Simulation summary

formula & space group & system & theory & remark & result & measured \\
\hline
β-Ga2O3 & C2/m & - & HSE06@PBE & - & calculated smallest direct gap 4.024 eV & smallest direct gap 4.76 eV (β, monoclinic) \\
Hf$_2$CoCuSn$_2$ intermetallic & P3m1, no. 156 & - & LAK & doubtful & density of states within about 0.2 eV of the Fermi level 0.105 states/eV per atom & - \\
GeCO$_4$ & P4/nbm, no. 125 & - & MACE-MPA-0 (machine-learned potential) & - & elastic constant C11 119.8 GPa; elastic constant C12 199.2 GPa; elastic constant C13 69.50 GPa; elastic constant C33 415.9 GPa; elastic constant C44 64.62 GPa & - \\
In$_2$GaAlN$_4$ (indium gallium aluminum nitride) & P3m1, no. 156 & - & LAK & - & calculated band gap 0.8 eV & - \\
tungsten disulfide & - & two-dimensional structure, uniaxially strained in-plane by +2%, normal to a shortest lattice vector & GFN1-xTB (tight binding) & - & energy relative to the unstrained cell 3.975 meV/atom; uniaxial stress, positive in tension 2.097 N/m & - \\
zinc-blende indium phosphide & - & (110) biaxial strain, ε = +2.4% & DFT (PBE) & - & volume 27 Å³ per atom & unstrained InP (F-43m): volume 25.03 Å³/atom (diffraction) \\
titanium dioxide(B) & C2/m, no. 12 & -1% uniaxial strain parallel to [010] & DFT (PBEsol) & - & volume 12 Å³ per atom & unstrained TiO2 (P42/mnm): volume 10.40 Å³/atom (diffraction) \\
Cd$_5$S$_2$SeTe$_2$ & R3m, no. 160 & -1.5% uniaxial strain parallel to [0001] & DFT (PBEsol) & - & lowest optical phonon at the zone centre (negative if imaginary) 20.03 cm⁻¹ & - \\
Mg$_2$GeSiO$_6$ & R3, no. 146 & - & DFT (PBE) & - & lattice constant a 4.901 Å; lattice constant c 13.77 Å; density 4.266 g/cm³; mean distance to the nearest neighbour 1.867 Å & - \\
VCl3 & R-3 & at 2 GPa & PBE+D3(BJ) & - & net moment 0.5 μB per atom & - \\
cubic barium zirconate & - & - & AM05 & - & calculated band gap 3.1 eV & band gap 4.93 eV (powder, diffuse reflectance) \\
FeSb2 & Pa-3 & - & DFT (PBEsol) & - & volume 20 Å³ per atom & FeSb2 (Pnnm): volume 20.32 Å³/atom (diffraction) \\
cubic Rb3Bi & Fm-3m & +0.75% uniaxial strain along [111] & DFT-LDA & - & volume 41 Å³ per atom & - \\
SnGe$_2$O$_6$ & P1, no. 1 & P1 ordering, 67% unlike pairs & HSE06 hybrid DFT & - & calculated band gap 4.5 eV & - \\
Hf$_4$W$_3$ intermetallic & Imm2, no. 44 & - & PET-OMat-S (machine-learned potential) & - & energy of formation 0.3 eV per atom & - \\
SnZrSe2Te2 & - & sheet, +1.2% biaxial strain in its plane & DFT (PBE) & - & mean distance to the nearest neighbour 2.799 Å; height between the outermost atoms 3.713 Å; shortest distance from Te to its first shell of neighbours 2.924 Å; longest distance from Te to its first shell of neighbours 3.039 Å & - \\